TiSb (space group Fm-3m) was studied in PET-OMAD-S (machine-learned potential), where its V/N equals 21.0 A^3/atom. In experiments on TiSb (P63/mmc), the volume is 22.91 Å³/atom (diffraction).
Within GGA-PBE, tetragonal MnW₄Si (space group P4/mcc) is found to have a V/N of 14.7 A^3/atom.
α-BeSO₄ was studied in GGA-PBEsol, where its V/N equals 11.9 A^3/atom. In the lab, it shows a volume of 11.59 Å³/atom (diffraction).
TaNbAsP (space group Imm2) (-3.6% biaxial strain in the (010) plane) was studied in GGA-PBEsol, where its V/N equals 15.7 A^3/atom.
In5BN6 (space group P3m1) was studied in SevenNet-0 (machine-learned potential), where its V/N equals 14.6 A^3/atom.
hexagonal NiRbCl₃ (space group P6₃/mmc) was studied in PET-OMat-S (machine-learned potential), where its V/N equals 25.7 A^3/atom. Experimentally, it has a volume of 24.74 Å³/atom (diffraction).
Within GGA-PBE, rhombohedral Ti₂MnCdO₆ (space group R3̄) (R-3 order with 0% unlike pairs) (remark: not the ground state) is found to have a V/N of 11.6 A^3/atom.
Within rev-vdW-DF2, trigonal Nb₂ZrN₃ (space group P3̄m1) is found to have a V/N of 11.2 A^3/atom.
orthorhombic Co₃PtSi₄ (space group Amm2) (+1% biaxial strain in the (010) plane) was studied in MACE-MPA-0 (machine-learned potential), where its V/N equals 12.0 A^3/atom.
Within r²SCAN, Pb (space group Im-3m) is found to have a V/N of 30.8 A^3/atom. Experimentally, Pb (Fm-3m) has a volume of 30.32 Å³/atom (diffraction).
Within RPBE, cubic SnO₂ (space group Pa3̄) is found to have a V/N of 11.7 A^3/atom. In the lab, SnO2 (P42/mnm) shows a volume of 11.91 Å³/atom (diffraction).
Within GFN1-xTB (tight binding), orthorhombic Ti₃HfO₈ (space group Cmmm) (+1.5% biaxial strain in the (100) plane) is found to have a V/N of 9.9 A^3/atom.
rhombohedral HfPbSc₂O₆ (space group R3̄) (at 3 GPa) was studied in PBEsol+SOC, where its V/N equals 13.8 A^3/atom.
Within GGA-PBE, monoclinic WNiO₄ (space group P2/c) (+0.75% biaxial strain in the (001) plane) is found to have a V/N of 11.0 A^3/atom. Measurements on unstrained WNiO4 (P2/c) find a volume of 10.65 Å³/atom (diffraction).
Within MEAM (force field), tetragonal Zr₂Ag (space group I4/mmm) is found to have a V/N of 21.2 A^3/atom. In experiments on Zr2Ag (I4/mmm), the volume is 21.08 Å³/atom (diffraction).
Within LDA, tetragonal CoMnSr₂O₆ (space group P4/mmm) is found to have a V/N of 10.4 A^3/atom.
tetragonal TiAlPbLaO₆ (space group I4̄m2) was studied in GGA-PBEsol, where its V/N equals 11.4 A^3/atom.
Within MACE-MPA-0 (machine-learned potential), pyrite-type MgTe₂ (+1.5% biaxial strain in the (111) plane) is found to have a V/N of 30.5 A^3/atom. When unstrained MgTe2 (Pa-3) is measured, the volume is 28.89 Å³/atom (diffraction).
Within LDA, AlB2-type TaB2 (space group P6/mmm) (+1.5% biaxial strain in the (0001) plane) is found to have a V/N of 9.0 A^3/atom. When unstrained TaB2 (P6/mmm) is measured, the volume is 8.98 Å³/atom (diffraction).
orthorhombic BiZnBa₂Sb (space group Ima2) (+2.4% biaxial strain in the (100) plane) was studied in LDA, where its V/N equals 35.4 A^3/atom.
trigonal Cu₂EuGeSe₄ (space group P3₁21) was studied in PBE+U, where its V/N equals 24.7 A^3/atom.
Within GGA-PBE, rhombohedral ScGaO₃ (space group R3c) (+0.8% uniaxial strain along [11-20]) is found to have a V/N of 11.1 A^3/atom.
Within GGA-PBEsol, monoclinic AlGa₇P₃As₅ (space group Cm) is found to have a V/N of 21.7 A^3/atom.
Within PBE+D3(BJ), trigonal GaAlIn₂SSe₃ (space group P3m1) is found to have a V/N of 26.0 A^3/atom.